According to HSE, Ga2SiSe (I-42d) has a calculated energy gap of 1.74 eV.

According to r2SCANh, ordered Ga1.5Al0.5O3 (R-3) has a calculated energy gap of 5.24 eV. As measured, Ga1.5Al0.5O3 (alloy, monoclinic beta, C2/m) has a band gap of 5.15 eV (film, XPS energy loss onset).

According to HSEsol, HgBeS2 (I-42d) has a calculated energy gap of 2.53 eV.

According to HSE, AgGe2Te3 (P-1) has a calculated energy gap of 0.71 eV.

According to HSE, Ag3PSe4 (I-42m) has a calculated energy gap of 1.28 eV.

According to HSE, Ba2TeO5 (C2/c) has a calculated energy gap of 4.42 eV.

At the HSE level, CuGa3As2Te2 (P-4m2) shows a calculated energy gap of 0.93 eV.

At the DD-RSH-CAM with spin-orbit coupling level, CsPbI3 (Pnma) shows a calculated energy gap of 3.17 eV.

At the r²SCAN level, HfCo2B2 (I4/mmm) shows a calculated energy gap of 0.00 eV.

At the r2SCAN+rVV10 level, Ag4Au3Ga (I4/mmm) shows a calculated energy gap of 0.00 eV.

According to G0W0 with spin-orbit coupling, Ti3SnO8 (P2/m) has a calculated energy gap of 3.56 eV.

According to HSE, TaNbO4 (I41/a) has a calculated energy gap of 1.45 eV.

According to DD-RSH-CAM with spin-orbit coupling, kesterite Cu2ZnSiTe4 has a calculated energy gap of 1.21 eV. In the lab, Cu2ZnSiTe4 (tetragonal, I-42m) shows a band gap of 1.47 eV.

According to HSE, OsSbTe (P2_1/c) has a calculated energy gap of 1.68 eV.

According to an optimally tuned hybrid, NaAlO2 (Pna2_1) has a calculated energy gap of 7.76 eV.

According to GW (G0W0@r2SCAN), Zn2VN3 (Cmc2_1) (start: r²SCAN) has a calculated energy gap of 2.37 eV. As measured, Zn2VN3 (alloy, P63mc) has a band gap of 2.15 eV (film, optical transmittance edge).

At the r2SCAN0 level, 2H-AgAlO2 shows a calculated energy gap of 3.97 eV. Experiment gives AgAlO2 (β, cristobalite type) a band gap of 2.95 eV.

According to r²SCAN, TaAu3 (Pm-3m) has a calculated energy gap of 0.00 eV.

According to DD-RSH-CAM with spin-orbit coupling, AgAsO2 (C2) has a calculated energy gap of 4.80 eV.

According to DD-RSH-CAM with spin-orbit coupling, ordered CdSe0.8S0.2 (P3m1) has a calculated energy gap of 1.96 eV.

According to r2SCAN+U, Cu(BrO3)2 (P2_1) has a calculated energy gap of 2.13 eV.

At the HSE level, SnS2 (P42/mnm) shows a calculated energy gap of 0.00 eV. As measured, SnS2 (phase not stated) has a band gap of 2.18 eV (bulk).

At the HSE level, SrMgCl4 (P2/c) shows a calculated energy gap of 6.52 eV.

According to HSE, BaSrCe2O6 (Pmc2_1) has a calculated energy gap of 4.17 eV.

According to HSE06 with spin-orbit coupling, CuAu-ordered GaSb0.5As0.5 has a calculated energy gap of 0.46 eV. Measurements on GaSb0.5As0.5 (alloy, F-43m) find a band gap of 0.81 eV.

According to HSE, Ba3CeTe7 (Imm2) has a calculated energy gap of 0.84 eV.

At the HSE level, YSb3S6 (P2_1/m) shows a calculated energy gap of 1.52 eV.

According to HSE, Ag2BeGeS4 (I-4) has a calculated energy gap of 2.69 eV.

At the HSE level, stillwellite-type NdSiBO5 (P3_1) (remark: 4f levels left out) shows a calculated energy gap of 7.24 eV.

According to DD-r2SCANH with spin-orbit coupling, Al2SiTe (I-42d) has a calculated energy gap of 1.59 eV.

At the HSE level, K2NaInP2 (Ibam) shows a calculated energy gap of 1.81 eV.

At the r²SCAN level, Hf3Fe8Zn (R3m) shows a calculated energy gap of 0.00 eV.